Simulation summary

Compound; Symmetry; System; Method; Remark; Result; observed
Ni-Pt-Pd compound Ni₂PtPd; P4/mmm, no. 123; -; HSE06 hybrid DFT; -; "elastic stiffness c13 151.7 GPa; elastic stiffness c33 223.9 GPa; elastic stiffness c44 128.3 GPa; maximum site-projected spin moment 1.290 Bohr magnetons; ν_VRH 0.361; longitudinal sound speed in the polycrystalline material 4.369 km/s"; -
Ag-In compound Ag₄In; I4/m, no. 87; -; DFT (PBEsol); -; bulk modulus B0 107 GPa; -
Ni-Au-Ag compound NiAu₄Ag; P4/mmm, no. 123; -; r²SCAN+rVV10; -; density of states N(E) averaged over approximately EF ± 0.2 eV 0.437 states/eV per atom; -
AgZnPO4; I-4; -1.6% biaxial strain in the (001) plane; r2SCAN meta-GGA; -; volume 14.1 Å^3/atom; unstrained AgZnPO4 (P21/c): volume 14.08 Å³/atom (296 K, diffraction)
Ti₂SnS₅Te; P1, no. 1; -; rVV10; -; formation energy from the elements -0.96 eV per atom; -
Nb-Ru compound Nb₃Ru; Pm3̄n, no. 223; -; r2SCAN meta-GGA; -; volume 17.0 Å^3/atom; -
barium calcium palladium oxide (BaCaPdO₄); P2/m, no. 10; -; MACE-MPA-0 (machine-learned potential); -; bulk modulus B0 78 GPa; -
NiAuBi2; P-3m1; on the lattice of NiAuSn2; DFT-LDA; doubtful; mean Fermi speed 7.565 10⁵ m/s; -
MgAuZn2; I4/mmm; -; BEEF-vdW; without LO-TO splitting; highest optical phonon frequency at Γ 244 cm^-1; -
Mn-V-Fe compound MnVFe₁₀; C2/m, no. 12; -; DFT (PBEsol); doubtful; "mass per unit volume 8.398 g/cm3; mean NN distance 2.414 angstrom; unit-cell parameter a 7.895 angstrom; b 5.606 angstrom; lattice parameter c 6.256 angstrom; ∠(a, c) of the conventional cell 108.4 degrees"; -
Mg₂Ag₂Ga₂SeS₅; P1, no. 1; -; HSE06 hybrid DFT; -; average nearest-neighbor distance around S (CN = 4) 2.440 angstrom; -
Ag2BrCl3; Pm; -; r²SCAN+D3(BJ); -; calculated Eg 0.00 eV; -
Ag-Ga compound Ag₃Ga; Pm3̄m, no. 221; -; r2SCAN meta-GGA; -; "unit-cell parameter a 4.075 angstrom; mass per unit volume 9.649 g/cm3; mean NN distance 2.882 angstrom; smallest first-neighbour distance of gallium 2.882 angstrom; longest Ga–neighbour distance in the first coordination sphere 2.882 angstrom"; -
TiMoN; P4/nmm; -; PET-OMAD-S (machine-learned potential); -; "elastic stiffness c44 129.4 GPa; ν_VRH 0.272; longitudinal sound speed in the polycrystalline material 7.601 km/s; shear sound speed (polycrystalline) 4.256 km/s; Debye characteristic temperature from elastic data 624.4 K"; -
C15 NbCo₂; -; uniaxial [111] strain of +3%; HSE06 hybrid DFT; -; volume 12.4 Å^3/atom; unstrained NbCo2 (Fd-3m): volume 12.95 Å³/atom (diffraction)
Co-Pt-Al compound Co₂PtAl₃; P4/mmm, no. 123; -; DFT (PBEsol); -; bulk modulus B0 198 GPa; -